We ran HSE06, as a correction to r²SCAN+rVV10 on a (110) slab of AlSmSrO$_{4}$ in I4mm, no. 107 (remark: 4f levels left out) and found that its ionization potential from the HSE06 hybrid functional is 6.97 eV and its HSE06 electron affinity of the most stable surface is 2.05 eV.

We ran r²SCAN+rVV10 on wurtz-kesterite SnZnLi$_{2}$S$_{4}$ and found that its incompressibility is 44 GPa.

When Heusler SnTiCo$_{2}$ is calculated with r2SCAN, the formation energy from the elements is -0.37 eV atom⁻¹. When SnTiCo2 (Fm-3m) is measured, the formation enthalpy is -154 kJ/mol (powder, 298 K, high-temperature direct synthesis calorimetry).

When AlGaMn$_{4}$ in C2/m, no. 12 (without spin polarization) is calculated with r2SCAN, the formation energy from the elements is 0.27 eV atom⁻¹.

We ran r²SCAN+rVV10 on BaS$_{3}$ (barium trisulfide) in P2$_{1}$2$_{1}$2, no. 18 and found that its mean atomic volume is 26.5 Å^3/atom. In experiments on it, the volume is 24.16 Å³/atom (diffraction).

We ran r²SCAN, against HSE06's band edges on interstitial C in scrutinyite-type tin dioxide and found that its depth ΔE of the deepest defect level from the closer of E$_{c}$ and E$_{v}$ is 0.99 eV.

We ran r2SCAN on a (110) slab of La$_{4}$Ge$_{7}$ in C222$_{1}$, no. 20 (remark: on the second side of (110), with the saddle 0.03 eV below the gas) and found that its DFT-r2SCAN reaction barrier for NH$_{3}$ dissociation starting from the free molecule and clean surface is 0.00 eV.

We ran HSE06 on Ni$_{36}$Zn$_{3}$CuO$_{40}$ in P$\bar{1}$, no. 2 and found that its formation energy from the elements is -1.45 eV atom⁻¹.

When CuPd$_{5}$Mg$_{2}$ in Pbam, no. 55 is calculated with RPBE, the E$_{ad}$ of H using RPBE is -0.48 eV.

When Ga3O3N in Imm2 is calculated with r2SCAN, the mean atomic volume is 10.2 Å^3/atom.

We ran r2SCAN on NbCo5 in F-43m and found that its magnetic moment per atom is 1.27 μB/atom.

When a neutral Mg vacancy in HgMgTe$_{2}$ in R3m, no. 160 (Mg-rich) is calculated with r²SCAN+rVV10, the formation enthalpy is 3.59 eV.

We ran r²SCAN+rVV10 on HgSrSb in C2/m, no. 12 and found that its mean atomic volume is 29.3 Å^3/atom.

When stannite CdAg$_{2}$GeSe$_{4}$ is calculated with HSE06, the calculated E$_{g}$^dir is 0.88 eV, the calculated E$_{g}$ (with SOC) is 0.79 eV, the crystallographic density D$_{x}$ is 5.58 g/cm^3 and the E$_{compound}$ − E$_{competing}$ phases is -2 meV atom⁻¹.

When Ni$_{2}$Te$_{4}$I in R$\bar{3}$m, no. 166 is calculated with r²SCAN+rVV10, the magnetic moment per atom is 0.00 μB/atom.

We ran r2SCAN on ThRh2Si2 in I4/mmm and found that its magnetic moment per atom is 0.00 μB/atom.

When ScTaO$_{4}$ (scandium tantalate) in I4$_{1}$md, no. 109 is calculated with HSE06, the calculated E$_{g}$^dir is 5.12 eV.

When the (01-12) surface of HgGeTe in P3m1 is calculated with r²SCAN+rVV10, the γ$_{surf}$ is 0.37 J/m^2.

When orthorhombic perovskite samarium nickelate is calculated with r2SCAN, the formation energy from the elements is -2.49 eV atom⁻¹.

When Hf$_{3}$SrN$_{4}$ in R$\bar{3}$m, no. 166 is calculated with r2SCAN, the mean atomic volume is 12.8 Å^3/atom.

When SrPrCuSe3 in Pnma is calculated with HSE06 with spin-orbit coupling where it matters, averaged at 300 K, over all directions (remark: without spin-orbit coupling), the avg. m$_{h}$* at the HSE06 level is 1.16 m_e.

When V4GaAlN2 in P-6m2 is calculated with r2SCAN, the modulus of rigidity (G) is 124 GPa and the Young's modulus is 297 GPa.

When Sn$_{7}$Ga$_{16}$AgO$_{32}$ in Cm, no. 8 is calculated with r2SCAN, the modulus of rigidity (G) is 28 GPa and the Young's modulus is 73 GPa.

When MgBiCsSe$_{3}$ in Cmcm, no. 63 is calculated with r²SCANh, the formation energy from the elements is -1.11 eV atom⁻¹.